At the r2SCAN meta-GGA level, EuPt4In (F-43m) shows a magnetic moment at the Eu site of 6.67 Bohr magnetons and a magnetic moment at the Pt site of -0.04 Bohr magnetons. According to r²SCAN+rVV10, C12H16N6NiO2S2 (P-1) has a volume of 10.3 Å³ per atom. Measurements on it find a volume of 11.05 Å³/atom (293 K, diffraction).